crystal & symmetry & case & theory & computed electronic band gap [eV] & measured \\
\hline
Au3CuIn2 & - & (110) film, about 8 Å thick, with Ga for the outermost In & DFT (LDA) & 0.00 & - \\
GeSb2SeTe3 & R3m & two-dimensional crystal, 1 ML & rev-vdW-DF2 & 0.74 & - \\
gallium aluminum phosphide GaAl2P3 & - & film with its surfaces parallel to the (010) planes, approx. thickness: 12 Å, orientation: {110} (parent cubic basis) & HSE06@PBE & 1.96 & - \\
Cs2LiSbCl6 & P4/mmm & - & DFT-PBE & 0.97 & - \\
1T-HfS2 & P-3m1 & sheet, 1 layer & DFT (LDA) & 0.99 & bulk HfS2 (P-3m1): band gap = 1.96 eV \\
alpha-cristobalite silica & - & - & revPBE & 5.99 & SiO2 (quartz, P3121): band gap = 9.0 eV (approximate) \\
phenacite-type germanium nitride & - & - & HSE06@PBE & 3.60 & - \\
(101) theta-Al2Cu surface & I4/mcm & 5.6 Å slab & optB88-vdW & 0.00 & bulk Al2Cu (Al2Cu type, I4/mcm): band gap = 0 eV (a metal, no gap) \\
Ga2Te3 & Cc & - & HSE06@PBE & 1.20 & Ga2Te3 (F-43m): band gap = 1.3 eV \\
zinc-blende BP & F-43m & (110) surface, 6.4 Å film & DFT-PBEsol & 0.55 & bulk BP (F-43m): band gap = 2.1 eV \\
(001) fcc nickel surface & - & 15.8 Å slab & DFT-PBEsol & 0.00 & bulk Ni (Fm-3m): band gap = 0 eV (a metal, no gap) \\
Ca2PbF6 & P-3m1 & (10-10) surface, 13.9 Å film & RPBE & 4.88 & - \\
Hf3WO8 & Cmmm & (100) surface, 10.2 Å film & DFT (LDA) & 0.00 & - \\
(110) beta-nickel monoaluminide surface & - & 6.1 Å slab & optB86b-vdW & 0.00 & bulk NiAl (CsCl structure, Pm-3m): band gap = 0 eV (metallic, no gap) \\
Ga3As2Sb & I-4m2 & - & HSEsol & 0.77 & - \\
intermetallic MoPt2 & - & film with its surfaces parallel to the (001) planes, roughly 12 Å in thickness, outermost Pt sites occupied by Ag & DFT (LDA) & 0.00 & - \\
cesium monosilicide & Cmcm & - & SCAN & 0.00 & - \\
InGaSe2 & P-3m1 & - & HSE06@PBE & 1.07 & - \\
intermetallic IrCo2Ni & - & film with its surfaces parallel to the (100) planes, thickness ≈ 10 Å, indexed as {100} in the underlying tetragonal cell, Rh substituted for the outermost Co & DFT-r2SCAN & 0.00 & - \\
(11-20) Cd2SSe surface & R3m & 8.6 Å slab & HSE06@PBE & 2.26 & - \\
SnSi3 & R3m & - & DFT-r2SCAN & 0.32 & - \\
cadmium selenide & - & film with its surfaces parallel to the (110) planes, roughly 8 Å in thickness, outermost Se sites occupied by Te & HSEsol & 0.00 & - \\
(010) GeSi2N4 surface & P2_1/m & 6.0 Å slab & GLLB-SC & 3.30 & - \\
magnesium zinc oxide MgZnO2 & P4/mmm & (110) surface plane, 8.5 Å slab & HSE06@PBE & 2.98 & Mg0.5Zn0.5O (alloy): band gap = 4.5 eV (film, metastable solid solution) \\
vanadium tungsten silicide VWSi4 & Cmmm & (010) surface plane, 7.8 Å slab & DFT-r2SCAN & 0.00 & - \\
(10-10) 2H-gallium arsenide surface & - & 3.5 Å slab & HSE06@PBE & 2.42 & GaAs (phase not stated): band gap = 1.43 eV (low-temperature grown) \\
GeBi2Te4 & R3m & two-dimensional crystal, 1 ML & PBEsol0 & 1.07 & bulk GeBi2Te4 (R-3m): optical gap = 0.23 eV (298 K) \\
InGaSSe & R3m & two-dimensional crystal, 3 layers thick & HSE06@PBE & 1.57 & - \\
Ga4AlAs4Sb & Cm & - & PBE+D3(BJ) & 0.35 & - \\
(11-20) Ba2HF3 surface & R3m & 8.7 Å slab & PBE0@PBE & 4.84 & - \\
α-germanium selenide & Pnma & two-dimensional crystal, 4 layers thick & HSE06@PBE & 1.32 & GeSe (Pnma): band gap = 1.26 eV (nanostructure, 4 layers, diffuse reflectance) \\
cadmium zinc oxide CdZn3O4 & P3m1 & (11-20) surface plane, 5.0 Å slab & DFT-PBE & 1.30 & CdZn3O4 (alloy, P63mc): band gap = 2.46 eV (film, near-band-edge luminescence) \\